Calculated properties

We ran LDA on ScBiSb₂Te₆ (Pm, No. 6) and found that its cell volume per atom is 30.8 Å³ per atom.
When CsAgO (I4/mmm, No. 139) is calculated with B3LYP, the theoretical largest eigenvalue gap in the neighborhood of the Fermi level is 3.173 eV and the theoretical HOMO-LUMO energy gap ΔEHL is 3.173 eV.
When the (110) surface plane of zinc-blende BP (16.0 Å film) is calculated with r2SCAN+D3(BJ), the electron affinity χ is 5.06 eV.
When the (110) surface plane of β-HgS (4.2 Å film) is calculated with PBEsol, the average distance from each atom to its closest neighbor is 2.464 angstrom, the geometric slab thickness excluding atomic radii is 2.456 angstrom and the minimum atomic pair distance r_min is 2.464 angstrom.
When In₂Ga₃As₂N₃ (C2, No. 5) is calculated with r2SCAN (remark: doubtful), the harmonic mean of the directional hole effective masses is 0.085 m_0.
We ran PBE0@PBE on a freestanding sheet of 1T-SnSe₂ (3 layers) and found that its theoretical energy gap is 1.90 eV. As measured, bulk SnSe2 (P-3m1) has an optical gap of 1.21 eV (300 K, piezoreflectance).
When TaNbC₂ (Pmma, No. 51) is calculated with PBEsol, the unit-cell parameter a is 5.307 angstrom, the b-axis lattice constant is 3.088 angstrom and the unit-cell edge length c is 5.347 angstrom.
When a freestanding sheet of MoW₂Te₆ is calculated with MACE-MPA-0+D3(BJ) (machine-learned potential), the heat of formation is -0.02 eV atom⁻¹.
When Na₄Ag₄SeSTe₂ (I4mm, No. 107) is calculated with r2SCAN, the unit-cell parameter a is 6.145 angstrom and the unit-cell edge length c is 14.69 angstrom.
When N on the O site in Al₆O (R3̄m, No. 166) (1 in 4) is calculated with PBEsol, the energy of substitution is 3.29 eV.
When YSc₄Ga₂N₇ (Cm, No. 8) is calculated with r2SCAN, the theoretical energy gap is 1.05 eV.
When the (112̄0) surface plane of MgZnSSe (P3m1, No. 156) (8.1 Å film) is calculated with SCAN, the electron affinity χ is 3.34 eV.
We ran PET-OMat-S (machine-learned potential) on In₂PAs (R3̄m, No. 166) (remark: without LO-TO splitting) and found that its highest optical phonon frequency at Γ is 180 cm-1.
When ScGaIn2O6 (R3) is calculated with revPBE, the conduction-band effective mass is 0.28 m_0.
We ran rSCAN on the (110) surface plane of CsCl-type LiAg (Pm3̄m, No. 221) (13.5 Å film) and found that its work function Φ is 3.64 eV.
When normal spinel MgAl₂O₄ is calculated with MACE-MPA-0 (machine-learned potential), the cell volume per atom is 9.7 Å³ per atom. When it is measured, the volume is 9.42 Å³/atom (diffraction).
We ran r2SCAN on Al on the Zn site in ZnSnO₃ (R32, No. 155) (1 in 8) and found that its unit-cell parameter a is 5.268 angstrom, its unit-cell edge length c is 14.24 angstrom, its average nearest-neighbor distance at the 6-coordinate dopant site is 1.977 angstrom and its ΔV/V (per-atom volumes) is -0.211 %.
We ran PBEsol on the (100) surface plane of InGaS₃ (C2/m, No. 12) (8.0 Å film) and found that its ionization potential is 6.77 eV.
We ran LDA on the (110) surface plane of GeSiO₄ (C222₁, No. 20) (15.0 Å film) and found that its theoretical energy gap is 4.13 eV.
When a freestanding sheet of NbWMoS₆ (Cm, No. 8) (1 layer) is calculated with vdW-DF-C09 (remark: doubtful: it includes the strain energy of another functional's geometry), the heat of formation is -1.08 eV atom⁻¹.
When the (110) surface plane of fcc Ca (5.8 Å film) is calculated with PBEsol, the work function Φ is 2.85 eV. Experimentally, Ca (Fm-3m) has a work function of 2.87 eV.
We ran r2SCAN on FePtPd₂Ni₄ (P4mm, No. 99) and found that its density of states within about 0.4 eV of the Fermi energy is 0.912 states/eV per atom, its spin polarization around the Fermi energy is -62.69 % and its maximum local spin moment is 3.264 Bohr magnetons.
When BeAlGaO₄ (P2₁/m, No. 11) is calculated with r2SCAN, the theoretical energy gap is 4.24 eV.
We ran PBE on RbLaSi₄ (C222₁, No. 20) and found that its theoretical energy gap is 0.00 eV.